DFT results

crystal  space group  case  theory  volume [Å3/atom]  expt.
Al<sub>4</sub>PAs<sub>2</sub>Sb  Pm, monoclinic  biaxial ε<sub>∥</sub> = -1.5%, (010) plane  GFN1-xTB (tight binding)  21.9  -
Ga<sub>3</sub>AlAs<sub>4</sub>  P3m1, trigonal  -  revPBE  24.3  -
Ta2NbSi6  C222  -  DFT (r2SCAN)  14.5  -
NiC<sub>6</sub>  P6/mmm, hexagonal  -  DFT-LDA  7.9  -
CO2  C2221  -  DFT (PBE)  8.1  CO2 (Pa-3): volume 14.82 Å³/atom (150 K, diffraction)
In2Ga3AlP6  Cm  at 9 GPa  DFT (PBEsol)  18.0  -
PtIrGeSi  Pmn2<sub>1</sub>, orthorhombic  uniaxial strain ε = +2% along [010]  DFT (PBEsol)  15.2  -
SnGeSe<sub>4</sub>  P-3m1, trigonal  biaxial ε<sub>∥</sub> = +2%, (0001) plane  PBE+D3(BJ)  23.9  -
AgBiSCl2  Cmcm  -  rev-vdW-DF2  23.9  volume 24.02 Å³/atom (diffraction)
Hf<sub>2</sub>ZrTiSi<sub>4</sub>  Pmm2, orthorhombic  -  PET-MAD-S 1.6 (machine-learned potential)  17.1  -
TaNbN<sub>2</sub>  P3m1, trigonal  uniaxial strain ε = +2% along [11-20]  rSCAN  10.7  -
In3Ga4P7  R3m  -  GFN1-xTB (tight binding)  23.8  -
epsilon-Ag<sub>3</sub>Sn  Pmmn, orthorhombic  uniaxial strain ε = +1.6% along [001]  DFT (PBE)  19.5  unstrained Ag3Sn (Pmmn): volume 18.49 Å³/atom (diffraction)
cubic perovskite SrNbO3  Pm-3m  +1.2% biaxial strain in the (001) plane  DFT (PBE)  13.6  unstrained SrNbO3 (Pnma): volume 13.07 Å³/atom (diffraction)
NiClBr  R3m  -  rev-vdW-DF2  21.3  -
Mn<sub>2</sub>AuGe  P4/mmm, tetragonal  -  DFT (PBE)  15.7  -
Hf<sub>2</sub>TiMoSi<sub>4</sub>  Pm, monoclinic  biaxial ε<sub>∥</sub> = -1%, (001) plane  DFT (PBE)  15.7  -
K<sub>2</sub>PtC<sub>2</sub>  P-3m1, trigonal  biaxial ε<sub>∥</sub> = -1%, (0001) plane  PET-OMat-S+D3(BJ) (machine-learned potential)  23.0  -
Ga<sub>5</sub>BAs<sub>6</sub>  P3m1, trigonal  -  SevenNet-l3i5 (machine-learned potential)  22.1  -
TiV<sub>3</sub>Co<sub>4</sub>Si<sub>4</sub>  Pm, monoclinic  -  DFT (PBEsol)  11.9  -
Ge<sub>2</sub>VSbTe<sub>5</sub>  P3m1, trigonal  -  rev-vdW-DF2  27.8  -
HfSSe  P3m1, trigonal  biaxial ε<sub>∥</sub> = -1%, (0001) plane  MACE-MPA-0+D3(BJ) (machine-learned potential)  22.4  -
FeSi  F-43m  -  CHGNet 0.3.0 (machine-learned potential)  16.5  -
Co2IrPd2Si5  P4mm  -  DFT (PBEsol)  12.3  -